DFT results

formula  space group  system  method  remark  magnetic moment [μB per atom]  experiment
Sn4Co6ScGe2  P6/mmm  -  PBE  -  0.00  -
CoCaO2  P4/mmm  +1.6% uniaxial strain along [100], other dimensions held  PBE  -  0.52  -
Bh PtCo  -  at 2 GPa  PBEsol  -  1.11  PtCo (L1_0, P4/mmm) at ambient pressure: saturation moment per atom = 0.95 μB (sample only partially ordered, neutron diffraction)
Ni2Co5Fe9  P4/mmm  -1.2% uniaxial strain along [100]  PBEsol  -  2.14  -
VNb4N5  C2/m  -  HSE06  not the ground state  0.18  -
WNiSrBaO6  F-43m  -  HSE06  -  0.20  -
AlCoAg2  P3m1  at 2.5 GPa  LDA  -  0.21  -
FeCrCN  P3m1  -2.4% biaxial strain in the (0001) plane, other dimensions held  PBE  -  0.50  -
Al12MoCrTi2  P4/mmm  -  PBEsol  -  0.10  -
Ti2MnCdO6  R3  +1.5% biaxial strain in the (0001) plane, other dimensions held  LDA+U  -  0.50  -
MoV2TaSe6  R3  -  PBEsol  doubtful: the smearing may have much effect on the result  0.27  -
TaNb2VO8  Cmm2  -  PBEsol  -  0.26  -
lacunar spinel AlMo4S8  F-43m  +1.5% biaxial strain in the (001) plane  r2SCAN  -  0.08  -
Pd4DyLi  F-43m  -  PBEsol  -  0.79  -
CoFeB2  Pmc2_1  -  PBE  -  0.27  -
C14 Fe2Sc  P6_3/mmc  -3% biaxial strain in the (10-10) plane  r2SCAN  -  1.04  Fe2Sc (P63/mmc): net moment = 0.773 μB/atom (at 4 K, from magnetisation isotherms, on a powder)